Simulation summary

Compound	Space group	Case	Functional	Remark	Electron band mass [m0]	lab value
RbAlS2	C2/c	-	DFT (PBEsol)	-	0.32	-
Fe2BiNbO6	R3	-	mBJ	-	1.37	-
MgC2	P42/mnm	-	DFT (PBEsol)	-	0.43	-
C12H10Cl2ZnN2O4	P-1	[100] axis strained uniaxially by +3%	rVV10	doubtful	3.39	-
K3AsP2	C2/c	[100] axis strained uniaxially by +1.6%	HSE06 hybrid DFT	doubtful	1.43	-
Cu2O	Pn-3m	-	DFT (PBEsol)	-	0.95	electron mass 0.99 m_e (cuprite)
ordered In0.8Ga0.2N	I-4	-	HISS	-	0.13	-
FrAgSnCl2F4	C2	+0.8% isotropic strain within the (001) plane	r²SCAN+rVV10	-	0.58	-
Ba2SrMoO6	Fm-3m	-	r2SCAN meta-GGA	-	0.84	-
C4H9N	P21/c	shear strain of +6.75% between the [100] and [010] directions	rVV10	doubtful: the cell may not be fully relaxed	1.32	-
C12H9NOS2	P21/c	-	HISS	-	3.40	-
C4H7I2NTe2	Cc	[001] axis strained uniaxially by +2.4%	HSE06 hybrid DFT	doubtful	1.81	-
La2SeO5	Aem2	-	r²SCAN+D3(BJ)	doubtful	2.90	-
Sb2O3	P63mc	under an applied pressure of 12 GPa	MS-B86bl	-	0.29	-
monoclinic AlNbO4	-	[010] axis strained uniaxially by -0.8%	r2SCAN meta-GGA	doubtful	1.36	-
Na3Cu3P2Se2S6	P1	-	optB88-vdW	-	0.31	-